| compound | symmetry | case | theory | remark | calculated smallest direct gap [eV] | expt. |
|---|---|---|---|---|---|---|
| Pb₄S₂SeTe | P2/m, #10 | - | DFT-LDA | - | 0.235 | - |
| InTe | - | sheet, +2% biaxial strain in its plane | DFT-LDA | - | 1.331 | - |
| orthorhombic InS | - | - | PBE0@PBE | - | 2.875 | smallest direct gap 2.58 eV (orthorhombic, single crystal, 10 K, optical absorption) |
| ordered SnS₀.₅Se₁.₅ | P3̄m1, #164 | P-3m1 order with 12% unlike pairs | HSE06@PBE | - | 1.639 | - |
| TaVO₅ | Pm, #6 | - | GGA-PBE | - | 1.419 | - |
| ordered Zn₀.₅Hg₀.₅Te | P4̄m2, #115 | +1.5% biaxial strain in the (001) plane | GGA-PBEsol | doubtful: the gap is so narrow that the bands may be crossed or inverted | 0.051 | - |
| Ruddlesden-Popper Ba2SnO4 | I4/mmm | -2.4% biaxial strain in the (001) plane | DFT-LDA | - | 2.812 | - |
| PbZnSeTe | P3m1, #156 | on the lattice of PbCdSeTe | PBE0@PBE | - | 2.430 | - |
| ordered Ba₀.₅Sr₀.₅O | P4/mmm, #123 | - | GW (G0W0@PBE) | - | 3.591 | - |
| ordered ZnS₀.₅Se₀.₅ | P4̄m2, #115 | - | HSE | - | 2.841 | - |
| ordered MoS₁.₇₅Se₀.₂₅ | Pm, #6 | +2.25% uniaxial strain along [010] | HSE06@PBE | - | 1.851 | - |
| LaBiAl₂O₆ | P3̄m1, #164 | - | HSE06@PBE | - | 3.853 | - |
| Ba₂TiSnO₆ | Pmm2, #25 | - | r²SCAN | - | 3.080 | - |
| Sr₂BiAsO₆ | I4/m, #87 | -4.5% biaxial strain in the (001) plane | HSE06@PBE | - | 3.725 | - |
| ordered Hf₀.₂₅Zr₀.₇₅S₂ | P4̄2m, #111 | - | HSE06@PBE | - | 2.083 | - |
| ordered Hf₀.₇₅Ti₀.₂₅O₂ | I4̄2m, #121 | - | PBEsol+U | - | 3.798 | - |
| wurtzite ZnTe | - | - | HSE06@PBE | - | 2.239 | ZnTe (P63mc): band gap 2.3 eV (nanostructure, micro-photoluminescence of single nanowires at room temperature) |
| ordered Sn₀.₂₅Ge₀.₇₅O₂ | C2/m, #12 | on the lattice of SnSi3O8 | HSEsol | - | 4.771 | - |
| KAlMo₂O₈ | P3̄m1, #164 | +2.4% biaxial strain in the (0001) plane, other dimensions held | HSE06@PBE | - | 5.633 | - |
| SiGe3 | P3m1 | - | DFT-LDA | - | 0.155 | - |
| InTaCl₈ | P2, #3 | - | GGA-PBE | - | 2.646 | - |
| double perovskite Sr₂MgWO₆ | I4/m, #87 | +1% uniaxial strain along [001] | HSE06@PBE | - | 4.960 | unstrained Sr2MgWO6 (I4/m): optical gap 3.6 eV (onset of absorption, approximate) |
| ordered Hf₀.₂₅Ti₀.₇₅O₂ | Cmmm, #65 | -1.5% uniaxial strain along [010] | GFN1-xTB (tight binding) | - | 1.450 | - |
| ordered Ge₀.₈Si₀.₂ | Imma, #74 | +1.5% biaxial strain in the (001) plane | GGA-PBEsol | doubtful: the gap is so narrow that the bands may be crossed or inverted | 0.035 | Ge0.8Si0.2 (hexagonal (lonsdaleite, 2H) random alloy, P63/mmc): band gap 0.57 eV (nanostructure, 4 K, photoluminescence) |
| alpha-PbF₂ | Pnma, #62 | - | HSE06@PBE | - | 5.842 | PbF2 (Fm-3m): band gap 5.84 eV (298 K, reflectance) |
| In₂NI | P6̄m2, #187 | - | HSE | - | 0.760 | - |
| Y₂InGaO₆ | P6̄m2, #187 | +1% biaxial strain in the (0001) plane | HSE06@PBE | - | 4.213 | - |
| rhombohedral CsGeCl₃ | R3m, #160 | +1.5% biaxial strain in the (0001) plane | GW (G0W0@LDA) | - | 3.878 | - |
| MgGeSn₄O₆ | P4mm, #99 | at 1.5 GPa | HSE06@PBE | - | 1.602 | - |
| Hf₂ZrTiO₈ | P4̄m2, #115 | at 1.5 GPa | DFT-LDA | - | 2.245 | - |
| InAlPAs | R3m | +3% biaxial strain in the (0001) plane | GGA-PBE | - | 0.728 | - |
| rutile MgF₂ | - | - | GGA-PBE | - | 6.851 | band gap 12.0 eV |